formula, space group, case, experiment, theory, remark, result
rhombohedral bismuth ferrite, R3c, (0001) in-plane biaxial strain of +0.5%, unstrained BiFeO3 (R3c): ordered moment = 3.75 μB (for Fe), GGA-PBEsol, not the ground state, density of states N(E) averaged over approximately E_F ± 0.2 eV 0.609 states/eV per atom; spin polarisation near the Fermi level -63.14 %; maximum local spin moment 2.825 μ_B; strain energy 0.359 meV atom⁻¹; half-trace of the in-plane stress tensor (compression negative) 1.250 GPa
PbSiC2, R3m, -, -, SevenNet-l3i5 (machine-learned potential), -, formation energy 0.84 eV per atom
SbNbS4, Cm, -, -, PBE+D3(BJ), -, mean atomic volume 21.0 Å^3/atom
Hf2GeSiO8, Cmmm, -, -, HSE06@PBE, -, calculated bandgap energy 3.31 eV
tetragonal ordered Ba0.5Ca0.5HfO3, P4/mmm, -, -, mBJ, -, m_e* 0.60 m_e
orthorhombic SnGe2O6, C222, lattice fixed to that of TiGe2O6, -, GGA-PBEsol, -, calculated bandgap energy 2.71 eV
orthorhombic tin monoxide, Cmce, -, SnO (P4/nmm): volume = 17.48 Å³/atom (diffraction), rev-vdW-DF2, -, mean atomic volume 18.0 Å^3/atom
MoTaSe2S2, -, two-dimensional (2D) nanosheet, -, GGA-PBEsol, doubtful, work function Φ 5.61 eV